DFT results

crystal  space group  system  functional  remark  result  lab value
ordered Ge<sub>0.375</sub>Si<sub>0.625</sub>  R3m  +1.6% uniaxial strain along [0001]  GFN1-xTB (tight binding)  -  mean atomic volume 23.0 Å^3/atom  -
ZrAuZn<sub>4</sub>  P6/mmm  -  HSE06  -  mean atomic volume 16.3 Å^3/atom  -
Ag<sub>2</sub>ZnSiS<sub>4</sub>  Pc  +3% biaxial strain in the (010) plane  r²SCAN  -  softest optical mode frequency at q = 0 (negative if unstable) 28.90 cm⁻¹; orientationally averaged electronic relative permittivity ε<sub>r</sub>,∞ 5.776; long-wavelength index of refraction (isotropic average) 2.403  -
Nb<sub>2</sub>W<sub>3</sub>C<sub>2</sub>N<sub>3</sub>  P3m1  -  r²SCAN  -  ρ(300 K) 31.5 uOhm cm  -
Mn2CoGe  F-43m  -2% biaxial strain in the (001) plane  r²SCAN  doubtful: the run may have ended in a false, metastable or unconverged electronic or spin state  near-Fermi-level density of states (DOS, window half-width ≈ 0.2 eV) 0.464 states/eV per atom; average band velocity magnitude at E<sub>F</sub> 4.255 10⁵ m/s; spin polarisation in the vicinity of the Fermi level -19.03 %; max. atomic spin moment m<sub>s</sub> 3.820 Bohr magnetons; ΔE vs. the undeformed cell 0.113 meV/atom; half-trace of the in-plane stress tensor (compression negative) -0.009 GPa  -
zincblende ZnTe  -  +0.8% uniaxial strain along [111]  bond-order (force field)  -  mean atomic volume 27.5 Å^3/atom  unstrained ZnTe (F-43m): volume = 28.22 Å³/atom (diffraction)
rocksalt ZnO  Fm-3m  -  HSEsol  -  calculated bandgap 2.59 eV  ZnO (P63mc): band gap = 3.37 eV (powder, 10 K, photoluminescence)
CuAl2-type Ta2Ni  I4/mcm  -  PET-OMAD-S (machine-learned potential)  without LO-TO splitting  highest optical phonon frequency at Γ 311 cm⁻¹  -